Simulation summary

Measurements on LaSF (P4/nmm) find a volume of 18.96 Å³/atom (diffraction). LaSF (P-6m2, hexagonal) was studied in vdW-DF2, where its volume per atom equals 21.2 Å3/atom.
Within DD-r2SCANH, C6N6O3 (P63/m) (at 2 GPa) is found to have a calculated E$_{gap}$ of 4.55 eV.
Experimentally, FePt (P4/mmm) has an ordered moment of 2.8 μB (for Fe, by neutron diffraction, on a bulk sample). L10 FePt (P4/mmm, tetragonal) (uniaxially strained by +3% along [100]) was studied in AM05, where its near-Fermi-level density of states (DOS, window half-width ≈ 0.2 eV) equals 0.692 states/eV per atom, its average Fermi velocity equals 4.770 10⁵ m/s, its degree of spin polarisation around E$_F$ equals -43.99 %, its largest atomic spin magnetic moment equals 2.887 μ_B and its uniaxial stress σ (positive in tension) equals 8.040 GPa.
Hf$_2$GaN (R-3m, rhombohedral) was studied in BEEF-vdW, where its volume per atom equals 15.6 Å3/atom.